Calculated properties

* Rb3KZn2Pb2 (Pm, no. 6): PBEsol E_f -0.09 eV/atom
* SiBi3O7 (P63), neutral O vacancy (3-fold site), 44-atom cell: r2SCAN density of states within about 0.4 eV of the Fermi energy 0.318 states/eV per atom
* Hf8Sn (I4/mmm), (100) surface, 18.9 Å film: vdW-DF-C09 (remark: doubtful: it includes the strain energy of another functional's geometry) γ_surf 2.45 J/m^2
* wolframite-type InVO4 (P2/c, no. 13), Be substitutional on In (Be_In), 1 in 4: r2SCAN substitution energy 0.24 eV
* Hf2SeTe3 (P-3m1, no. 164): MACE-MPA-0+D3(BJ) (machine-learned potential) V/N 28.1 Å³/atom
* (1 0 0)-oriented IrRh3 surface (I4/mmm, no. 139), 7.6 Å film: r²SCAN+SOC γ_surf 2.83 J/m^2
* (0 1 0)-oriented NiAgIn2 surface (Imm2, no. 44), 4.3 Å film: HISS (remark: doubtful: the cells may differ in a second way, such as a distortion that only some of them made, so their differences needn't come from the stated change) E_vac − EF 4.06 eV
* Ca2NbN3 (C2/c, no. 15): HSE06 E_f -1.28 eV/atom
* Y2Sc2O (P4/mmm), neutral Sc vacancy (14-fold site), 30-atom cell, from the pure elements: MACE-MPA-0 (machine-learned potential) (remark: doubtful: it relaxed to a cell whose proportions differ from the given one's by over 8%) ΔEf 2.09 eV
* pseudolyonsite (Cu3V2O8), Si substitutional on vanadium (Si_V), 1 in 4: r2SCAN (remark: not the ground state) computed largest gap near EF 0.712 eV, computed HOMO-LUMO gap 0.050 eV [measured: undoped Cu3V2O8 (P-1): band gap = 2.18 eV (powder, diffuse reflectance)]
* (1 0 1)-oriented VMo2B2 surface (P4/mbm, no. 127), 6.9 Å film: HSE06 E_vac − EF 3.85 eV
* Hf2SnSe6 (C2/m, no. 12), neutral Se self-interstitial (Se_i), 27-atom cell, from the pure elements: HSE06+D3(BJ) (remark: doubtful: it includes the strain energy of another functional's geometry) ΔEf 1.58 eV
* (1 1 1)-oriented body-centered cubic Sr surface, 8.1 Å film: PBEsol γ_surf 0.49 J/m^2
* Rb4AuBr3 (Cmmm, no. 65), neutral vacant Rb site (VRb) (next to 1 Au and 5 Br), 32-atom cell, from the pure elements: r²SCAN+D3(BJ)-ATM (remark: doubtful: it includes the strain energy of another functional's geometry) ΔEf 4.65 eV
* (11-20)-oriented CaCu2S2 surface (P-3m1, no. 164), 7.7 Å film: PBEsol electron affinity χ 2.72 eV
* (11-20)-oriented MgCd2S2Te surface (P3m1, no. 156), 10.6 Å film: r2SCAN γ_surf 0.33 J/m^2
* La3Y2Se6 (C2/m, no. 12), S substitutional on Se (SSe) (next to 3 Y), 1 in 18: r²SCAN+D3(BJ) density of states within about 0.4 eV of the Fermi energy 0.329 states/eV per atom
* Pt4S5Te3 (Pm, no. 6): rVV10 density of states within about 0.4 eV of the Fermi energy 0.290 states/eV per atom
* Mn3Si (Fm-3m, no. 225): PBEsol (remark: doubtful) density of states within about 0.4 eV of the Fermi energy 0.963 states/eV per atom, spin polarization P close to the Fermi level 64.54 %, max. atomic spin moment ms 2.206 μ_B [measured: ordered moment = 0.19 μB (DO3, for Mn, A,C site)]
* RuIr3Si2 (Pmc2_1, no. 26), Ni substitutional on Si (NiSi) (10-fold site), 25% Ni: PBEsol+DMFT largest local d moment surviving at long times in the paramagnet 0.201 μ_B, largest unscreened (instantaneous) d-shell local moment 1.540 μ_B
* Zn5SSe3Te (R3m, no. 160): MACE-MPA-0 (machine-learned potential) polycrystalline shear modulus in the Voigt-Reuss-Hill approximation 24.03 GPa, E_VRH 62.76 GPa, elastic tensor component C11 91.55 GPa, elastic tensor component C12 36.91 GPa, elastic tensor component C13 31.06 GPa, elastic tensor component C33 104.4 GPa
* Ga4AlP3As2 (Cm, no. 8), Te substitutional on As (TeAs) (next to 4 Ga), 1 in 6: HSE06 computed largest gap near EF 2.074 eV, computed HOMO-LUMO gap 0.000 eV
* Ru2FeAl (R-3m), Cu substituting for Fe, 1 in 8: PBEsol substitution energy 0.74 eV
* (1 1 0)-oriented Hf5Zn surface (P4/mmm, no. 123), 4.4 Å film: r2SCAN avg. NN distance rNN 2.873 Å, film thickness (nucleus to nucleus) 2.212 Å, min. internuclear distance 2.806 Å